{"formula": "Ba2Sc2(B2O5)(BO3)2", "sg": "P21/c", "xc": "DFT-r2SCAN", "magnetization M [μ_B/atom]": 0.00}
{"formula": "Nb6O", "sg": "P42/mnm", "case": "(201) surface plane", "xc": "DFT-r2SCAN", "specific surface energy [J/m^2]": 2.30}
{"formula": "TlAlAs2", "sg": "I-42d", "xc": "DFT-HSE06", "computed minimum direct band gap [eV]": 0.65, "computed fundamental gap including spin–orbit effects [eV]": 0.55}
{"formula": "Ti47RuBeGe47", "sg": "Pm", "xc": "DFT-r2SCAN", "density [g cm⁻³]": 6.30, "formation energy ΔEcp relative to the most competing phases [meV/atom]": 56, "crystal binding energy relative to isolated atoms [eV/atom]": 4.90, "total density of states (TDOS) at EF [per eV per atom]": 0.31}
{"formula": "Pb2HfO4", "sg": "Aea2", "xc": "DFT-r2SCAN", "volume [Å^3/atom]": 15.9}
{"formula": "Ba2TaN3", "sg": "C2/c", "case": "(010) surface", "xc": "DFT-r2SCAN", "r2SCAN molecular adsorption energy of H2 [eV]": -0.13}
{"formula": "Mn4PbGe", "sg": "P4/nmm", "xc": "DFT-r2SCAN", "magnetization M [μ_B/atom]": 1.27}
{"formula": "Cs2PdSb2", "sg": "Cmcm", "xc": "r2SCAN+rVV10", "ΔHf [eV/atom]": -0.46}
{"formula": "Ca5Cu2Ga2As4S2", "sg": "R3m", "xc": "DFT-r2SCAN", "high-frequency dielectric constant ε∞ (r2SCAN)": 10.04}
{"formula": "Na3CuSe2", "sg": "R-3c", "xc": "DFT-r2SCAN", "elastic shear modulus [GPa]": 13, "tensile modulus [GPa]": 34}
{"formula": "Mg(BF4)2 (magnesium tetrafluoroborate)", "sg": "I4/m", "xc": "DFT-r2SCAN", "computed minimum direct band gap [eV]": 8.92}
{"formula": "ordered Ba1.5Sr0.5Ge", "sg": "Pmc21", "xc": "DFT-r2SCAN", "volume [Å^3/atom]": 37.7}
{"formula": "Ba2MgMoO6", "sg": "Fm-3m", "measured": "band gap = 2.7 eV (powder, diffuse reflectance)", "xc": "DFT-HSE06", "computed minimum direct band gap [eV]": 3.50}
{"formula": "olivine-type CaMnGeO4", "xc": "r2SCAN+U", "density [g cm⁻³]": 4.18, "formation energy ΔEcp relative to the most competing phases [meV/atom]": 44}
{"formula": "K3BiTe3", "sg": "P213", "case": "(100) surface", "xc": "r2SCAN+rVV10", "valence band maximum below the vacuum level [eV]": 4.42}
{"formula": "Ni4GeAs", "sg": "Pnma", "xc": "DFT-r2SCAN", "magnetization M [μ_B/atom]": 0.00}
{"formula": "K2SeCl4", "sg": "I4/mmm", "xc": "G0W0 with spin-orbit coupling", "computed VBM–CBM gap [eV]": 4.73}
{"formula": "LiSiB", "sg": "P-6m2", "xc": "DFT-r2SCAN", "elastic shear modulus [GPa]": 117, "tensile modulus [GPa]": 262}
{"formula": "RbBa2Sr2Ca2H5S4", "sg": "Ccce", "xc": "DFT-r2SCAN", "magnetization M [μ_B/atom]": 0.00}
{"formula": "ZrTa2C", "sg": "Cmmm", "xc": "DFT-r2SCAN", "density [g cm⁻³]": 11.87, "formation energy ΔEcp relative to the most competing phases [meV/atom]": 67, "crystal binding energy relative to isolated atoms [eV/atom]": 7.78, "total density of states (TDOS) at EF [per eV per atom]": 0.55}
{"formula": "Zn2VF6", "sg": "P42/mnm", "xc": "r2SCAN+U", "bulk modulus [GPa]": 114}
{"formula": "CdSeS", "sg": "P213", "xc": "DD-r2SCANH with spin-orbit coupling", "computed VBM–CBM gap [eV]": 2.03}
{"formula": "Li6Zn6V5SbO24", "sg": "P1", "xc": "DFT-r2SCAN", "ΔHf [eV/atom]": -2.21}
{"formula": "CsBa3O(N3)2F3", "sg": "C2/m", "xc": "DFT-HSE06", "computed VBM–CBM gap [eV]": 4.03}